Calculated properties

Q: What does GGA-PBEsol give for PbCo₃MnGe₃ in R3 (same cell size and shape as MnCo₃PbSi₃)?
A: The magnetic moment is 0.26 μ_B/atom.

Task: estimate the PBE+U result for Cr₄SrO₈ in R3̄m.
Answer: cell parameter a 5.921 Å and cell length c 17.86 Å

Q: What does PET-OMAD-S (machine-learned potential) give for GaB₄N₃P₂ in R3m?
A: The elastic stiffness coefficient c44 is 126.9 GPa.

Q: What does GGA-PBE give for GaCuSiO₄ in Cc ((001) plane strained biaxially by -1.5%)?
A: The largest Ga–ligand distance in the first coordination shell is 1.984 Å and the ε_zz (z normal to the (001) plane) is 0.956 %.

Q: What does GGA-PBEsol give for AlSc₂N₃ in P3̄m1?
A: The computed smallest direct gap is 1.225 eV.

Q: What does Stillinger-Weber (force field) give for HgCd₃STe₃ in P3m1?
A: The elastic stiffness coefficient c44 is 19.20 GPa.

Task: estimate the PBE+D4 result for Al₂PAs in R3m ((112̄0) plane strained biaxially by -1.2%).
Answer: volume per atom 21.2 Å^3/atom

Q: What does MS2 give for KCsCl₂ in R3̄m ((0001) plane strained biaxially by +1%)?
A: The total energy per atom referenced to zero strain is 0.219 meV atom⁻¹ and the ⟨σ_∥⟩ (tension positive) is 0.201 GPa.

Q: What does rVV10 give for HfPtS4 in P2/m?
A: The softest optical mode frequency at q = 0 (negative if unstable) is -69.35 cm^-1.

Task: estimate the CHGNet 0.3.0 (machine-learned potential) result for AlGaSc₂N₄ in Cm.
Answer: volume per atom 10.4 Å^3/atom

Q: What does PET-OMat-S (machine-learned potential) give for VNb₄N₅ in C2/m (remark: not the ground state)?
A: The softest optical mode frequency at q = 0 (negative if unstable) is -153.2 cm^-1.

Q: What does GGA-PBEsol give for CuAuLa₂Se₄ in Pma2 ((001) plane strained biaxially by -3.6%)?
A: The total energy per atom referenced to zero strain is 17.48 meV atom⁻¹ and the ⟨σ_∥⟩ (tension positive) is -3.369 GPa.

Q: What does rev-vdW-DF2 give for AlB₃N₄ in Pm (uniaxially strained by +2% along [100])?
A: The largest Al–ligand distance in the first coordination shell is 1.968 Å and the mean strain normal to the load axis is -0.289 %.

Task: estimate the GGA-PBE result for GaSc₂YN₄ in P4/mmm.
Answer: formation enthalpy -1.30 eV/atom

Q: What does GGA-PBEsol give for MgZn2Te3 in Cm (+3% uniaxial strain along [100])?
A: The softest optical mode frequency at q = 0 (negative if unstable) is 37.74 cm^-1.

Task: estimate the HSE06 result for ZrCdCSe in P3m1 (+2% uniaxial deformation along [0001], cell otherwise fixed).
Answer: computed smallest direct gap 1.724 eV

Q: What does PBE+U give for In₆Ni₅Gd₇Ge₃ in P6̄?
A: The magnetic moment is 2.40 μ_B/atom.

Q: What does MACE-MPA-0+D3(BJ) (machine-learned potential) give for cubic BN (+2.4% uniaxial deformation along [110], cell otherwise fixed)?
A: The softest optical mode frequency at q = 0 (negative if unstable) is 934.8 cm^-1.

Task: estimate the SevenNet-l3i5 (machine-learned potential) result for Al₂GaInN₄ in P3m1.
Answer: G_H 82.16 GPa, E_VRH 211.2 GPa, elastic stiffness coefficient c11 284.1 GPa, elastic stiffness coefficient c12 117.8 GPa, elastic stiffness coefficient c13 89.37 GPa and elastic stiffness coefficient c33 313.6 GPa

Q: What does PET-OMat-S (machine-learned potential) give for TiPdSi4 in R-3m?
A: The volume per atom is 16.2 Å^3/atom.

Task: estimate the WC result for TiZrSi₄ in C2/m.
Answer: N(E) within ~0.4 eV of E_F 0.264 states/eV per atom

Q: What does PBE0@PBE give for a 2D form of Bi₂As₂SeTe₂S₃ (same cell size and shape as Bi₂Sb₂SeTe₂S₃)?
A: The computed smallest direct gap is 1.876 eV.

Q: What does rigid-ion Morse (force field) give for cubic perovskite ZrBaO₃ (initialized in Pm-3m symmetry)?
A: The longitudinal sound speed in the polycrystalline material is 7.170 km s⁻¹, the polycrystalline transverse sound velocity is 4.096 km s⁻¹ and the elastic Debye temperature θ_D is 552.2 K.
When it is measured, the Debye temperature is 544 K (from elastic constants, ultrasonic pulse echo).

Task: estimate the HSE06@PBE result for Ba2PbGeF12 in C2/m (-1.5% uniaxial strain along [010]).
Answer: computed band gap 5.53 eV

Q: What does HSE06@PBE give for a 2D form of GeBiSbTe₄ (ε_biax = +2% in plane) (remark: doubtful: the k-points may have missed a band edge, or a crossing of bands)?
A: The computed band gap is 0.51 eV.

Task: estimate the GGA-PBEsol result for ZrHfO₄ in Cmmm.
Answer: volume per atom 12.6 Å^3/atom

Q: What does PET-OMat-S (machine-learned potential) give for NbTaN₂ in P6̄ ((0001) plane strained biaxially by -0.8%)?
A: The total energy per atom referenced to zero strain is 2.970 meV atom⁻¹ and the ⟨σ_∥⟩ (tension positive) is -5.143 GPa.

Task: estimate the GGA-PBEsol result for Al₂Zn₃Ge₃N₈ in Cmm2 (under 5 GPa pressure).
Answer: largest N–ligand distance in the first coordination shell 2.149 Å and relative volume change -2.699 %

Task: estimate the PBE+D3(BJ) result for In₈Te₃Se₃S₂ in Pm.
Answer: volume per atom 30.7 Å^3/atom

Task: estimate the MACE-MPA-0 (machine-learned potential) result for Ga₂InAlO₆ in R3.
Answer: G_H 82.63 GPa, E_VRH 215.9 GPa, elastic stiffness coefficient c11 332.0 GPa, elastic stiffness coefficient c12 152.4 GPa, elastic stiffness coefficient c13 108.4 GPa and elastic stiffness coefficient c33 285.4 GPa

Task: estimate the r²SCAN result for TaBiPb₂O₆ in Amm2.
Answer: cell parameter a 8.053 Å, b lattice parameter 6.396 Å, cell length c 6.548 Å, theoretical density 8.865 g/cm³, average nearest-neighbor distance 2.067 Å and distance from bismuth to the closest atom in its first coordination shell 2.262 Å

Task: estimate the GGA-PBEsol result for argutite (GeO₂).
Answer: volume per atom 9.5 Å^3/atom
Measurements on it find a volume of 9.22 Å³/atom (diffraction).